First-principles data

Calculations on PtN<sub>2</sub> (platinum pernitride) [Pa-3] (+1% uniaxial strain along [001]) with hybrid DFT (HSE06) yield a theoretical direct band gap of 2.788 eV, a ΔE vs. the undeformed cell of 2.306 meV/atom and a uniaxial tensile stress (negative in compression) of 8.005 GPa.
With DFT (LDA), we obtain for Al<sub>2</sub>Ga<sub>4</sub>InP<sub>7</sub> [R3m] a theoretical direct band gap of 1.276 eV.
With DFT (PBEsol), we obtain for ordered Hg<sub>0.25</sub>Mg<sub>0.75</sub>S [R3m] a theoretical direct band gap of 1.199 eV.
Calculations on LaF<sub>3</sub> (lanthanum fluoride) [P6<sub>3</sub>/m] with HSEsol yield a theoretical direct band gap of 9.887 eV. As measured, LaF3 (P-3c1) has a band gap of 9.7 eV.
With HSEsol, we obtain for C6N6O3 [P21/c] (at 2 GPa) a theoretical direct band gap of 4.897 eV.
Calculations on C<sub>20</sub>Cl<sub>14</sub>N<sub>4</sub> [P-1] (at 3 GPa) with HSE06+D3 yield a theoretical direct band gap of 2.033 eV and a harmonic mean of the directional hole effective masses of 3.219 m_e.
With HISS, we obtain for C<sub>4</sub>H<sub>10</sub>N<sub>2</sub>O<sub>4</sub> [Pccn] (+2% biaxial strain in the (010) plane) a theoretical direct band gap of 7.919 eV.
Calculations on C<sub>52</sub>H<sub>46</sub>O<sub>4</sub> [P-1] (at 4 GPa) with HSE06+D3(BJ) yield a theoretical direct band gap of 2.605 eV.
With DFT (PBEsol), we obtain for LiInTe<sub>2</sub> (lithium indium telluride) [I-42d] (on the lattice of LiGaTe2) a theoretical direct band gap of 1.631 eV. As measured, unstrained LiInTe2 (tetragonal, I-42d) has a band gap of 1.5 eV (direct).
Calculations on HfPtSe<sub>6</sub>Sn [P3m1] with GW (G₀W₀@r2SCAN) yield a theoretical direct band gap of 1.739 eV.
Calculations on 4H-silicon carbide [P6<sub>3</sub>mc] (+2.4% shear strain between [1-100] and [0001]) with rMGGAC yield a theoretical direct band gap of 4.023 eV. In the lab, unstrained SiC (cubic, F-43m) shows a smallest direct gap of 6.0 eV (300 K).
Calculations on Ba<sub>6</sub>O<sub>8</sub>Zr [Fm-3m] with hybrid DFT (HSE06) yield a theoretical direct band gap of 4.032 eV, a G<sub>VRH</sub> of 42.18 GPa, a Hill Young's modulus E<sub>H</sub> of 107.7 GPa, an elastic constant C<sub>11</sub> of 136.0 GPa, an elastic constant C<sub>12</sub> of 52.25 GPa and an elastic constant C<sub>44</sub> of 42.39 GPa.
With WC, we obtain for cubic double perovskite strontium aluminum tantalate (-2% uniaxial strain along [110]) a theoretical direct band gap of 3.502 eV.
Calculations on zinc-blende Si<sub>0.5</sub>Ge<sub>0.5</sub> (+1% uniaxial strain along [001]) with hybrid DFT (HSE06) yield a theoretical direct band gap of 2.473 eV, a harmonic mean of the directional hole effective masses of 0.170 m_e, a ΔE vs. the undeformed cell of 1.097 meV/atom and a uniaxial tensile stress (negative in compression) of 1.246 GPa.
Calculations on SnIBr2 [C2/m] with evGW0@r2SCAN yield a theoretical direct band gap of 4.598 eV.
Calculations on scheelite-type barium molybdate (+3% uniaxial strain along [100], other dimensions held) with vdW-DF2 yield a theoretical direct band gap of 4.024 eV. When BaMoO4 (I41/a) is measured, the optical gap is 4.43 eV (at an unstated temperature, by optical absorption, on a single crystal).
With hybrid DFT (HSE06), we obtain for Ag4Tl4S6TeSe [P1] a theoretical direct band gap of 0.290 eV.
Calculations on BiCd<sub>2</sub>InO<sub>6</sub> [R3] with r2SCAN0 yield a theoretical direct band gap of 2.428 eV.
Calculations on C5H8BrIN2OTe [P-1] with r2SCAN+D3(BJ) yield a theoretical direct band gap of 2.208 eV.
With DD-r2SCANH, we obtain for C<sub>4</sub>HN<sub>5</sub> [P2<sub>1</sub>/c] (at 2 GPa) a theoretical direct band gap of 6.462 eV.
Calculations on a sheet of TiSn3Se8 (+1.5% uniaxial strain in its plane, at right angles to a shortest lattice vector) with r2SCAN+D3(BJ) (remark: doubtful: the gap is so narrow that the bands may be crossed or inverted) yield a theoretical direct band gap of 0.787 eV.
With hybrid DFT (HSE06), we obtain for ordered Ga<sub>0.4</sub>Al<sub>0.6</sub>As [Cm] a theoretical direct band gap of 2.212 eV.
Calculations on LiCa2AgCl6 [R3] (at 1 GPa) with LAK yield a theoretical direct band gap of 4.518 eV.
Calculations on ClCs<sub>3</sub>F<sub>5</sub>Rh [Cm] (on the lattice of Rb3RhClF5) with DFT (LDA) yield a theoretical direct band gap of 1.821 eV.
With hybrid DFT (HSE06), we obtain for KMgIrCl6 [P312] (on the lattice of RbMgIrCl6) a theoretical direct band gap of 3.921 eV and a median optical transition energy of 10.60 eV.
Calculations on In3VO7 [R3m] with SCAN+rVV10 yield a theoretical direct band gap of 3.179 eV.
Calculations on demicheleite-(I) (bismuth sulfoiodide) [Pnma] with DFT (LDA) yield a theoretical direct band gap of 1.582 eV. As measured, it has a smallest direct gap of 1.63 eV (room-temperature photoluminescence peak).
Calculations on MgO<sub>6</sub>Sc<sub>2</sub>Si [P-6m2] with AM05 yield a theoretical direct band gap of 2.376 eV.
With hybrid DFT (HSE06), we obtain for Nb<sub>2</sub>O<sub>5</sub> (niobium pentoxide) [C2/m] (+3% shear strain between [001] and [010]) a theoretical direct band gap of 4.263 eV, a ΔE vs. the undeformed cell of 1.077 meV/atom and a τ of 0.647 GPa. Experiment gives unstrained Nb2O5 (orthorhombic, Pbam) a band gap of 3.5 eV.
With HSE12, we obtain for Cs2HAuBr6 [I4/mmm] a theoretical direct band gap of 2.632 eV.
With DFT (r2SCAN), we obtain for Ge<sub>2</sub>SeSnTe<sub>2</sub> [I4/mmm] (remark: doubtful: the gap is so narrow that the bands may be crossed or inverted) a theoretical direct band gap of 0.183 eV.
Calculations on N [P-1] (at 3 GPa) with B3PW91 yield a theoretical direct band gap of 8.969 eV. In experiments on N2 (Pa-3), the optical gap is 8.5 eV (film, 6 K, VUV absorption).